Simulation summary

## monoclinic CdCl₄Pb (#10)
rev-vdW-DF2 results
hole effective mass mh* harmonically averaged over directions: 1.387 m_0
VRH shear modulus G: 8.99 GPa
E_VRH: 23.41 GPa
VRH Poisson's ratio: 0.301

## monoclinic HfSi₂Ti (#11), uniaxial strain ∥ [100]: -2.4%
GGA-PBE results
lattice constant a: 5.018 Å
lattice parameter b: 3.730 Å
lattice parameter c: 6.798 Å
theoretical density: 7.375 g/cm³
mean distance to the closest neighbouring atom: 2.522 Å
smallest first-neighbour distance of titanium: 2.603 Å

## Hf4Se5Te3 (Cm), Cm order with 46% unlike pairs
RPBE results
remark: doubtful: it includes the strain energy of another functional's geometry
heat of formation: -1.07 eV/atom

## monoclinic Ge₃S₂Se₂Sn (#6), under biaxial strain of -1.6% in the (001) plane
rev-vdW-DF2 results
strain energy per atom: 3.641 meV per atom
mean biaxial stress (tension positive): -1.512 GPa

## hexagonal HfN₂Zr (#187), uniaxial strain ∥ [0001]: +2.4%
GGA-PBE results
remark: without LO-TO splitting
ω_max(Γ): 589 cm^-1

## hexagonal CuNi (#187)
GGA-PBEsol results
Fermi velocity averaged over the Fermi surface: 3.268 10⁵ m/s

## Ga5AlP6 (C222), +2.4% biaxial strain in the (001) plane
PET-OMAD-S (machine-learned potential) results
average volume per atom: 20.6 A^3/atom

## rhombohedral BrClLiNa (#160), under biaxial strain of -1.5% in the (0001) plane
r²SCAN results
theoretical bandgap energy: 5.25 eV

## rhombohedral silver tantalate (#167), uniaxial strain ∥ [0001]: +1.5%
LDA results
theoretical smallest direct gap: 1.686 eV

## trigonal CGe₂Si₂Zr (#156)
PET-OMAD-S (machine-learned potential) results
heat of formation: 0.10 eV/atom

## MgZn3Te4 (Amm2)
PBE+D3(BJ) results
average volume per atom: 29.5 A^3/atom

## cubic In₄N₃Sb (#215)
r2SCAN+D3(BJ)-ATM results
electronic density of states near the Fermi level (within about 0.2 eV): 0.204 states/eV per atom
VRH shear modulus G: 28.36 GPa
E_VRH: 77.66 GPa
elastic stiffness coefficient c11: 126.0 GPa
elastic stiffness coefficient c12: 85.43 GPa
elastic stiffness coefficient c44: 35.52 GPa

## rhombohedral Ba₂LaO₆Ru (#148)
vdW-DF-cx results
maximum site-projected spin moment: 1.883 μB
total-energy difference E − E_P-1: 0.04 meV per atom
lab value: Ba2LaO6Ru (P-1): ordered moment = 1.96 μB (powder, for Ru, neutron diffraction)

## Fe2CoNi (Pmma), +3% biaxial strain in the (010) plane, other dimensions held
GGA-PBEsol results
electronic density of states near the Fermi level (within about 0.4 eV): 1.088 states/eV per atom
spin polarization around the Fermi energy: -46.75 %
maximum site-projected spin moment: 2.645 μB
strain energy per atom: 18.65 meV per atom
mean biaxial stress (tension positive): 9.509 GPa

## 2H-germanium carbide, at a pressure of 1.5 GPa
GGA-PBEsol results
remark: without LO-TO splitting
ω_max(Γ): 762 cm^-1

## monoclinic CdHg₂O₆Zn₃ (#8)
GGA-PBEsol results
lattice constant a: 18.70 Å
lattice parameter b: 3.349 Å
lattice parameter c: 5.416 Å
theoretical density: 7.886 g/cm³
mean distance to the closest neighbouring atom: 2.038 Å
β (conventional cell): 90.41 deg